Calculated properties

[SevenNet-0 (machine-learned potential)] double perovskite Ba2LiReO6: volume = 13.9 Å³/atom
[DFT (PBEsol)] NiZn [R-3m], started as C2/m (remark: doubtful: it includes the strain energy of another functional's geometry): formation energy = -0.14 eV/atom
[PET-MAD-S 1.6+D3(BJ) (machine-learned potential)] double perovskite BYNO, +1% isotropic strain within the (111) plane: lowest optical phonon at the zone centre (negative if imaginary) = -86.85 cm⁻¹
[rigid-ion Morse (force field)] cubic strontium zirconate, at 2.5 GPa: volume = 14.2 Å³/atom [observed: SrZrO3 (Pnma) at ambient pressure: volume 13.79 Å³/atom (diffraction)]
[r2SCAN meta-GGA] Hf2 La1 Na1 O6 [Fm-3m]: lattice constant a = 8.151 Å, density = 7.541 g/cm³, mean distance to the nearest neighbour = 2.207 Å
[DFT (PBE)] WHfO4 [Pmn21]: volume = 12.2 Å³/atom
[GFN1-xTB (tight binding)] SiGe [P3m1]: volume = 23.1 Å³/atom
[DFT (PBE)] ordered In0.25Ga0.75N [Cm], +1% isotropic strain within the (100) plane: longest distance from Ga to its first shell of neighbours = 2.058 Å, strain normal to the (100) plane = -0.515 %
[DFT (PBEsol)] rutile VO2 [P42/mnm], +1% uniaxial strain along [100]: volume = 9.6 Å³/atom [observed: unstrained VO2 (P42/mnm): volume 9.77 Å³/atom (diffraction)]
[DFT (PBEsol)] Li2 Nb1 Se2 [P-4m2], +1.6% isotropic strain within the (001) plane: density of states within about 0.2 eV of the Fermi level = 0.754 states/eV per atom, energy relative to the unstrained cell = 1.622 meV/atom, mean in-plane stress, positive in tension = 0.906 GPa
[r2SCAN meta-GGA] CrReS4 [P2/m]: density of states within about 0.2 eV of the Fermi level = 0.347 states/eV per atom
[DFT (PBEsol)] Ge4 Ni2 Pd1 Pt1 [Pm], +2% isotropic strain within the (001) plane: volume = 14.8 Å³/atom
[DFT (PBE)] Ru2PtNiGe4 [Pm], -0.8% biaxial strain in the (001) plane: longest distance from Ge to its first shell of neighbours = 2.880 Å, strain normal to the (001) plane = 0.812 %
[PBE+D3(BJ)] Mo3 S8 V1 [P-6m2] (remark: doubtful): volume = 17.0 Å³/atom
[DFT (PBEsol)] Ge2 Mo1 Nb1 Si6 W2 [Pm]: lattice constant a = 6.487 Å, lattice constant b = 3.235 Å, lattice constant c = 8.000 Å, density = 8.609 g/cm³, mean distance to the nearest neighbour = 2.617 Å, β of the conventional cell = 90.01 °
[DFT (PBEsol)] copper gallium diselenide (CuGaSe2) [P63/mmc], +3% isotropic strain within the (0001) plane: calculated band gap = 0.00 eV [observed: unstrained CuGaSe2 (chalcopyrite, I-42d): band gap 1.68 eV]
[DFT (PBEsol)] As1 F1 Pt1, sheet: calculated smallest direct gap = 2.045 eV
[WC] CrSBr, sheet, +1.2% uniaxial strain in its plane, at right angles to a shortest lattice vector: magnetic moment = 1.00 μB/atom
[DFT-LDA] silica (SiO2) [Cc], -1.2% uniaxial strain parallel to [010]: calculated band gap = 5.58 eV [observed: unstrained SiO2 (quartz, P3121): band gap 9.0 eV (approximate)]
[DFT (PBEsol)] ordered In0.5Al0.5P [P3m1]: hole mass (harmonic mean over directions) = 0.257 m_e
[PET-MAD-S 1.6 (machine-learned potential)] ordered Ga0.5Al0.5N [P3m1], -1.5% isotropic strain within the (0001) plane (remark: without LO-TO splitting): highest zone-center phonon = 726 cm-1
[DFT-LDA] Fe7 Ni1 [C2/m], +2% isotropic strain within the (001) plane: lattice constant a = 9.294 Å, lattice constant b = 7.954 Å, lattice constant c = 2.354 Å, density = 8.731 g/cm³, mean distance to the nearest neighbour = 2.354 Å, shortest distance from Ni to its first shell of neighbours = 2.354 Å
[DFT (PBEsol)] Al4 Co1 Cu1 [P4/mmm], at 2.5 GPa: density of states within about 0.2 eV of the Fermi level = 0.502 states/eV per atom
[PET-OMat-S (machine-learned potential)] ilmenite-type MnGeO3 [R-3], +1% uniaxial strain along [0001]: volume = 11.0 Å³/atom [observed: unstrained MnGeO3 (Pbca): volume 12.20 Å³/atom (diffraction)]